Simulation summary

[DFT (LDA)] PdTe2 (space group P-3m1), at 4 GPa: near-Fermi-level density of states (DOS, window half-width ≈ 0.2 eV) = 0.478 states/eV per atom, Fermi velocity averaged over the Fermi surface = 6.853 10⁵ m/s
[MACE-MPA-0 (machine-learned potential)] GaSb, +3% uniaxial strain along [111], other dimensions held: lowest q = 0 optical phonon frequency ν_opt (minus sign if imaginary) = 188.8 cm^-1
[SevenNet-0 (machine-learned potential)] V3Fe (space group Fm-3m), on the lattice of V3Mo: lowest q = 0 optical phonon frequency ν_opt (minus sign if imaginary) = -83.84 cm^-1
[MACE-MPA-0 (machine-learned potential)] cubic SrTiO3, +1.2% uniaxial strain along [110]: strain energy E_s = 1.460 meV/atom, uniaxial stress (tension positive) = 3.167 GPa
[SevenNet-0 (machine-learned potential)] Zn4HfSiO8 (space group I-4): heat of formation = -2.10 eV/atom
[DFT-r2SCAN] TaW2Mo2C5 (space group P3m1), +4.5% shear strain between [0001] and [1-100]: mean NN distance = 2.158 angstrom, shortest Ta–neighbor distance in the first coordination shell = 2.193 angstrom, longest Ta bond length in the first coordination shell = 2.352 angstrom
[DFT-PBEsol] ZrPCl (space group P-4m2), at 0.5 GPa: dilatation ΔV/V = -0.578 %
[LDA (VWN)] IrCo5 (space group C2/m), +0.5% uniaxial strain along [100]: near-Fermi-level density of states (DOS, window half-width ≈ 0.2 eV) = 1.473 states/eV per atom, spin polarization near E_F = -25.22 %, maximum site-projected spin moment = 1.721 Bohr magnetons
[DFT-PBE] Ga5AlP6 (space group Cm), -1% uniaxial strain along [010] (remark: doubtful): average electron effective mass = 0.34 m_e
[DFT (LDA)] ordered SnS0.5Se1.5 (space group P3m1) (remark: doubtful: it relaxed to a cell whose proportions differ from the given one's by over 8%): mean atomic volume = 23.6 A^3/atom
[DFT-PBE] Cd5S3SeTe (space group Imm2), at 4 GPa: longest S bond length in the first coordination shell = 2.534 angstrom, dilatation ΔV/V = -6.899 %
[rigid-ion Morse (force field)] alpha-cristobalite SiO2 (space group P41212): G_H = 38.96 GPa, E_Hill = 66.47 GPa, c11 = 61.24 GPa, c12 = 8.71 GPa, c13 = -4.92 GPa, c33 = 40.70 GPa [expt.: shear modulus = 39.1 GPa (Hill average of Brillouin-scattering elastic constants), Young's modulus = 65 GPa (low cristobalite, 296 K), C11 = 59.4 GPa (Brillouin scattering), C12 = 3.8 GPa (single crystal, Brillouin scattering), C13 = -4.4 GPa (Brillouin scattering), C33 = 42.4 GPa (single crystal, Brillouin scattering)]
[PET-OMat-S (machine-learned potential)] MgZn5O6 (space group P3m1), -1% biaxial strain in the (0001) plane: strain energy E_s = 1.582 meV/atom, ⟨σ_∥⟩ (tension positive) = -2.053 GPa
[DFT-PBEsol] HfGeO4 (space group P-4m2) (remark: doubtful): harmonic average of the effective mass of holes over crystal directions = 1.562 m_e
[HSE06@PBE] thenardite (Na2SO4), +1.5% biaxial strain in the (001) plane: theoretical smallest valence-to-conduction band gap at the same k-point = 7.054 eV
[DFT-PBEsol] Mg2CdZnO4 (space group Pm), +1.6% biaxial strain in the (001) plane (remark: doubtful): static dielectric constant = 8.3